Computed values

rVV10 gives PtV2Te6 (space group C2/m) an energy of formation of -0.27 eV per atom.

BEEF-vdW gives Y3PtPd2Sn3 (space group P-62m) a density of states within about 0.2 eV of the Fermi level of 0.355 states/eV per atom.

r²SCAN gives a neutral Ba vacancy (13-fold site) in Ba5Bi2P (space group P-1) (32-atom cell) a mean outward shift of the defect site's first shell of neighbours of -0.083 Å and a largest shift of a host atom of 3.744 Å.

GGA-PBEsol predicts that Ag3LaGa2O6 (space group C2/m) has a bulk modulus of 124 GPa.

PBEsol+DMFT gives Zr2Ti2CrN5 (space group I4mm) (remark: not the ground state) a largest lasting moment of a d shell in the paramagnet of 2.809 μB and a largest instantaneous moment of a d shell of 3.125 μB.

r²SCAN+SOC predicts that Ga_B in Ca2IrB (space group R3m) (substituted fraction x = 1/13) has a density of states within about 0.4 eV of the Fermi level of 0.547 states/eV per atom.

HSE06 gives a (100)-oriented film of Pd2Au2Bi (slab thickness of about 14 Å, indexed in the ordered cell, Au atoms nearest the surface replaced with Cu) a density of states within about 0.2 eV of the Fermi level of 0.373 states/eV per atom.

rVV10 predicts that P substituting for S (site 2 of 4) in Nb2MoVS8 (space group P-6m2) (1 in 24) has a density of states within about 0.4 eV of the Fermi level of 0.574 states/eV per atom, a spin polarisation near the Fermi level of -7.38 % and a largest spin moment on one atom of 0.878 μB.

LDA gives Sn_Mg (site 1 of 2) in Mg2ZrFeRh4 (space group P4/mmm) (substituted fraction x = 1/8) a density of states within about 0.4 eV of the Fermi level of 0.530 states/eV per atom, a spin polarisation near the Fermi level of -48.11 %, a net spin moment of the cell of 16.81 μB and a largest spin moment on one atom of 3.160 μB.

HSE03 gives Ta3Au (space group P4/mmm) a theoretical band gap of 0.00 eV. Experimentally, Ta3Au (A15, Pm-3n) has a band gap of 0 eV (a metal, no gap).

HSE06 gives Cd_Mg (site 3 of 3) in Mg2ZrPt3 (space group P-3m1) (substituted fraction x = 1/12) (remark: doubtful: it includes the strain energy of another functional's geometry) a substitution energy of 0.83 eV.

vdW-DF-cx predicts that a neutral P vacancy (site 1 of 3) in InGa6P3Sb4 (space group Cm) (42-atom cell, from the pure elements) (remark: doubtful: it includes the strain energy of another functional's geometry) has a defect formation energy of 2.42 eV.

HSE06 gives a (0 1 0)-oriented surface of TiNb2Mo3 (space group Amm2) (film 4.6 angstroms in thickness) a work function of 4.44 eV.

r²SCAN predicts that Y8CoAg2 (space group C2/m) has an energy of formation of -0.13 eV per atom.

rVV10 predicts that neutral v_Se (site 3 of 8) in In6SSe8 (space group Cm) (45 atoms per supercell, pure elements as reference) (remark: doubtful: the cells may differ in a second way, such as a distortion that only some of them made, so their differences needn't come from the stated change) has a defect formation energy of 1.04 eV.

LDA gives neutral v_Nb (site 1 of 3) in ordered Ta0.5Nb1.5C (space group Pmn2_1) (supercell of 24 atoms) a density of states within about 0.4 eV of the Fermi level of 0.559 states/eV per atom.

GGA-PBEsol gives neutral v_F (site 2 of 3) in CsY2F7 (space group Cmmm) (40 atoms per supercell, pure elements as reference) a defect formation energy of 6.61 eV.

MACE-MPA-0 (machine-learned potential) predicts that Au_Ni in ordered PdNiGe0.5Si0.5 (space group P4mm) (substituted fraction x = 1/8) has a substitution energy of 1.39 eV.

WC predicts that TiNbWN3 (space group P3m1) has a density of states within about 0.4 eV of the Fermi level of 0.297 states/eV per atom.

GAM predicts that Ag5Cu4 (space group P-3m1) (remark: doubtful: it includes the strain energy of another functional's geometry) has an energy of formation of 0.14 eV per atom.

r²SCAN gives the (100) surface of Sr2Sb2Te (space group I4/mmm) (8.6 Å film) a mean distance to the nearest neighbour of 3.089 Å, a distance between the film's outermost nuclei of 10.03 Å and a shortest distance between two atoms of 2.914 Å.

vdW-DF-cx gives Al_Mg (site 1 of 3) in SrMg6Ga2 (space group P4/mmm) (substituted fraction x = 1/24) (remark: doubtful: it includes the strain energy of another functional's geometry) a substitution energy of 0.00 eV.

PBEsol+DMFT predicts that HfZr2Sc3CoBi2 (space group Amm2) has a largest lasting moment of a d shell in the paramagnet of 0.101 μB, a largest instantaneous moment of a d shell of 1.435 μB and a mass enhancement of the quasiparticles of 1.043.

HISS predicts that a (1 1 0)-oriented surface of Hf3MnN (space group Cmcm) (film 12.4 angstroms in thickness) has a largest spin moment on one atom of 4.410 μB.

vdW-DF predicts that a 2D form of Tl4ZrSe4 (space group C2/m) (1-layer slab) has an electron affinity of 3.17 eV.

HSE06 gives Ba5P4 (space group Cmce) a theoretical smallest direct gap of 1.804 eV.

HSE06 predicts that Be_Mg (next to 5 S and 1 Se) in ordered MgPbS1.75Se0.25 (space group C2/m) (substituted fraction x = 1/8) has a theoretical widest gap near the Fermi level of 1.270 eV and a theoretical gap between filled and empty levels of 1.270 eV.

optPBE-vdW gives CaIrO4 (space group C2/c) a volume of 14.3 Å³ per atom.

GGA-PBEsol gives neutral In_La in LaInO (space group P4/nmm) (24 atoms per supercell, pure elements as reference) a defect formation energy of 4.19 eV.

HSE06 gives B_C (next to 4 Si) in Ta2TiSi2C5 (space group P3m1) (substituted fraction x = 1/15) a density of states within about 0.4 eV of the Fermi level of 0.185 states/eV per atom.

HSE06 gives F substituting for N in cubic Hf3N4 (space group I-43d) (1 in 16) a theoretical widest gap near the Fermi level of 2.028 eV and a theoretical gap between filled and empty levels of 0.000 eV. Experimentally, undoped Hf3N4 (I-43d) has a band gap of 1.8 eV (at an unstated temperature, by x-ray absorption and emission).

rVV10 predicts that neutral v_Se (site 7 of 8) in Sn4PtS2Se8 (space group P3m1) (supercell of 45 atoms) (remark: doubtful) has a net spin moment of the cell of 0.306 μB and a largest spin moment on one atom of 0.034 μB.